When SrGa₃Si in I4mm is calculated with DFT (PBEsol) (remark: doubtful), the D(E) averaged from about 0.2 eV below to about 0.2 eV above EF is 0.239 states/eV per atom.

We ran PET-MAD-S 1.6 (machine-learned potential) on ZrSn₂ in I4/mcm (remark: doubtful) and found that its frequency of the lowest Γ-point optical mode (negative values denote imaginary frequencies) is 102.7 cm⁻¹.

Experimentally, MgZn2O3 (alloy, P63mc) has a band gap of 3.99 eV (film, optical transmission). When MgZn2O3 in I-4m2 is calculated with rSCAN, the calculated Eg (direct) is 1.969 eV.

We ran DFT (r2SCAN) on Pb4SiGe3 in R3m and found that its mean atomic volume is 30 Å³ per atom.

When Cs3Rb5Te4 in Pm is calculated with WC, the calculated band gap Eg is 1.7 eV.

We ran DFT (r2SCAN) on SrCaAg₂P₂ in P-3m1 and found that its formation energy is -0.9 eV/atom.

We ran GFN1-xTB (tight binding) on B₂NAs in Pmn2₁ and found that its mean atomic volume is 10 Å³ per atom.

When Cs₂CaMgSb₂ in P-4m2 is calculated with PET-MAD-S 1.6 (machine-learned potential), the mean atomic volume is 40 Å³ per atom.

When Ir₄Ni in R-3m ((0001) biaxial strain, ε = -3%) is calculated with DFT (r2SCAN), the strain perpendicular to the (0001) plane is 1.827 %.

We ran DFT (r2SCAN) on Sr₂RuGa in R3m (under an applied pressure of 4.5 GPa) and found that its calculated band gap Eg is 0.0 eV.

In the lab, SbNS2Cl6 (Immm) at ambient pressure shows a volume of 26.22 Å³/atom (diffraction). When SbNS2Cl6 in Immm (at 2 GPa) is calculated with rVV10, the mean atomic volume is 23 Å³ per atom.

When W₃Fe₅ in P4/mmm (under an applied pressure of 3 GPa) is calculated with EAM (force field) (remark: without LO-TO splitting), the highest phonon wavenumber at q = 0 (without LO–TO splitting) is 272 cm⁻¹.

We ran DFT (PBEsol) on In₃SbSe₂ in I4/mmm (under uniaxial strain of +2.4% in the [110] direction) and found that its mean transverse strain ε_trans is -0.467 %.

We ran SevenNet-0 (machine-learned potential) on NbRh₃In₂ in P4/mmm (remark: doubtful: it relaxed to a cell whose proportions differ from the given one's by over 8%) and found that its C44 is 50.07 GPa, its νH is 0.431, its longitudinal acoustic velocity (polycrystalline average) is 4.188 km s⁻¹, its polycrystalline transverse sound velocity is 1.458 km s⁻¹ and its θD from elastic constants is 192.3 K.

When Hf₂GeS₄Se₂ in Cm is calculated with HSE06+D3(BJ), the formation energy is -1.2 eV/atom.

When K₂YRuO₆ in Fm-3m is calculated with DFT (r2SCAN), the D(E) averaged from about 0.2 eV below to about 0.2 eV above EF is 0.432 states/eV per atom, the GH is 72.22 GPa, the aggregate Young's modulus Y (VRH) is 183.0 GPa, the C11 is 287.4 GPa, the C12 is 52.84 GPa and the C44 is 51.64 GPa.